gold silver chloride (AuAgCl₆) (P312), shear strain of +3.38% between the [0001] and [11̄00] directions
functional: PBEsol
lowest optical phonon at the zone centre (negative if imaginary): 38.68 cm⁻¹

HfGe2 (Cmcm)
functional: r2SCAN+SOC
volume: 17.8 Å³/atom
experimental value: volume 18.03 Å³/atom (diffraction)

lithium iridium selenide (LiIrSe₂) (R3̄m), under biaxial strain of +3% in the (112̄0) plane
functional: PET-OMAD-S (machine-learned potential)
volume: 18.7 Å³/atom

Y-Pt-Zn compound YPt₂Zn (P4/mmm)
functional: PBEsol
density of states within about 0.2 eV of the Fermi level: 0.435 states/eV per atom
mean Fermi velocity: 6.339 10⁵ m/s
shear modulus (Hill average): 38.72 GPa
Young's modulus (Hill average): 106.8 GPa
elastic constant C11: 186.2 GPa
elastic constant C12: 123.2 GPa

scandium indium yttrium nitride (Sc₂InYN₄) (R3̄m)
functional: MS1
hole mass (harmonic mean over directions): 0.425 m_e

ZrMo₃CN (Imm2)
functional: r²SCAN
calculated band gap: 0.00 eV

LuZnAl (Imma), on the lattice of LaZnAl
functional: PBEsol
remark: doubtful: the average over energy may be far from the value at the Fermi level itself, and can even change the other way
density of states within about 0.2 eV of the Fermi level: 0.697 states/eV per atom

copper mercury gallium sulfide (CuHg₂GaS₄) (I4̄)
functional: HISS
mean electron mass: 0.15 m_e

Ba-Sr-Ca compound BaSr₂Ca₃ (P4/mmm)
functional: PBEsol
bulk modulus: 14 GPa

Rh-Mg compound RhMg (R3̄m)
functional: WC
density of states within about 0.4 eV of the Fermi level: 0.782 states/eV per atom

calcium magnesium palladium germanide (CaMgPd₂Ge₂) (P3̄m1)
functional: PBEsol
bulk modulus: 79 GPa

B2AsP (P-4m2), 1 + 1 superlattice
functional: GFN1-xTB (tight binding)
volume: 12.5 Å³/atom